{"formula": "HfPt3S3Se5", "sg": "No. 6", "xc": "LDA", "remark": "doubtful: it includes the strain energy of another functional's geometry", "energy of formation [eV per atom]": -0.65}
{"formula": "InAl2NP2", "sg": "No. 44", "xc": "HSE06", "remark": "doubtful: it includes the strain energy of another functional's geometry", "energy of formation [eV per atom]": -0.61}
{"formula": "intermetallic Zr3NbPd8", "sg": "No. 12", "xc": "PET-MAD-S 1.6 (machine-learned potential)", "energy of formation [eV per atom]": -0.69}
{"formula": "Sn2SeS3", "sg": "No. 166", "xc": "LDA", "energy of formation [eV per atom]": -0.44}
{"formula": "V6Mo3MnCr2", "sg": "Cmmm", "xc": "SevenNet-0 (machine-learned potential)", "energy of formation [eV per atom]": -0.16}
{"formula": "titanium tungsten carbide TiW2C2", "sg": "No. 71", "xc": "optB86b-vdW", "energy of formation [eV per atom]": -0.35}
{"formula": "niobium ruthenium aluminum carbide Nb6RuAlC4", "sg": "No. 187", "xc": "HSE06", "remark": "doubtful: it includes the strain energy of another functional's geometry", "energy of formation [eV per atom]": -0.62}
{"formula": "FeB-type TiSi", "xc": "optB88-vdW", "remark": "doubtful: it includes the strain energy of another functional's geometry", "energy of formation [eV per atom]": -0.69, "expt.": "formation enthalpy -143 kJ/mol, or -0.741 eV/atom (mass spectrometry)"}
{"formula": "YSc3Hf4Ag4", "sg": "Cm", "xc": "r2SCAN+SOC", "remark": "doubtful: it includes the strain energy of another functional's geometry", "energy of formation [eV per atom]": -0.12}
{"formula": "Be2Zn4S2TeSe3", "sg": "No. 5", "xc": "LDA", "remark": "doubtful: it includes the strain energy of another functional's geometry", "energy of formation [eV per atom]": -0.69}
{"formula": "Na3Ag2AuC6", "sg": "C2/m", "xc": "vdW-DF2", "energy of formation [eV per atom]": 0.05}
{"formula": "CdZn3Te2S2", "sg": "No. 38", "xc": "rev-vdW-DF2", "energy of formation [eV per atom]": -0.55}
{"formula": "In4AsSb3", "sg": "No. 121", "xc": "r2SCAN", "energy of formation [eV per atom]": -0.27}
{"formula": "Ga5As2Sb3", "sg": "No. 119", "xc": "PET-OMAD-S (machine-learned potential)", "energy of formation [eV per atom]": -0.18}
{"formula": "intermetallic WTaNbMo3", "sg": "No. 35", "xc": "r2SCAN", "energy of formation [eV per atom]": -0.07}
{"formula": "WMoGeSi3", "sg": "No. 38", "xc": "HSE06", "energy of formation [eV per atom]": -0.35}
{"formula": "Li2SnGeSe4", "sg": "No. 8", "xc": "HSE06", "energy of formation [eV per atom]": -0.76}
{"formula": "sodium lanthanum selenide NaLaSe2", "sg": "No. 166", "xc": "MS0", "energy of formation [eV per atom]": -1.89}
{"formula": "lanthanum ruthenium rhodium germanide La2RuRhGe2", "sg": "No. 115", "xc": "PBEsol+SOC", "remark": "doubtful: it includes the strain energy of another functional's geometry", "energy of formation [eV per atom]": -0.81}
{"formula": "Sn2GeSi9", "sg": "No. 156", "xc": "PBEsol", "energy of formation [eV per atom]": 0.11}
{"formula": "HgZnSSe", "sg": "No. 186", "xc": "r2SCAN", "energy of formation [eV per atom]": -0.55}
{"formula": "β-PbO", "sg": "No. 57", "xc": "rVV10", "energy of formation [eV per atom]": -1.23, "expt.": "formation enthalpy -217.8 kJ/mol (298.15 K, yellow form)"}
{"formula": "GaAl2BSb4", "sg": "Pm", "xc": "optPBE-vdW", "energy of formation [eV per atom]": 0.03}
{"formula": "gold indium palladium antimonide AuIn2Pd2Sb", "sg": "No. 166", "xc": "r2SCAN", "energy of formation [eV per atom]": -0.37}